Calculated properties

At the r2SCAN meta-GGA level, Ca6N2BiSb (space group Fm-3m) shows a volume of 23.2 Å^3/atom.
At the MACE-MPA-0 (machine-learned potential) level, ordered In$_{1.5}$Ga$_{0.5}$O$_{3}$ (space group R3, no. 146) shows a volume of 12.3 Å^3/atom.
At the PET-MAD-S 1.6 (machine-learned potential) level, AlAuPt10As2 (space group Pmmm, orthorhombic) shows a volume of 16.0 Å^3/atom.
At the PET-OMat-S (machine-learned potential) level, the indium gallium aluminum arsenide In$_{2}$GaAlAs$_{4}$ (space group Pmm2, no. 25) shows a volume of 26.5 Å^3/atom.
At the r2SCAN meta-GGA level, W3Zr2Si4 (space group C2/m) shows a volume of 15.8 Å^3/atom.
According to r2SCAN+rVV10, spinel CdAl$_{2}$S$_{4}$ (space group Fd-3m, no. 227) has a volume of 19.3 Å^3/atom. In experiments on CdAl2S4 (I-4), the volume is 22.82 Å³/atom (diffraction).
According to PET-OMAD-S (machine-learned potential), ordered LuSe$_{0.25}$S$_{0.75}$ (space group Pm-3m, no. 221) has a volume of 19.7 Å^3/atom.
At the DFT (PBE) level, ordered Rb$_{0.25}$K$_{0.75}$Bi$_{2}$ (space group P-4m2, no. 115) shows a volume of 38.0 Å^3/atom.
At the DFT (PBE) level, the potassium manganese sulfide KMnS$_{2}$ (space group C2/c, no. 15) shows a volume of 24.8 Å^3/atom.
At the revTPSS level, NaBi$_{3}$ intermetallic (space group Pm-3m, no. 221) shows a volume of 29.4 Å^3/atom.
At the DFT (PBEsol) level, ordered InAs$_{0.6}$Sb$_{0.4}$ (space group I-4m2, no. 119) shows a volume of 30.7 Å^3/atom.
At the DFT (PBE) level, Ag$_{6}$AsPO$_{8}$ (space group P23, no. 195) shows a volume of 14.7 Å^3/atom.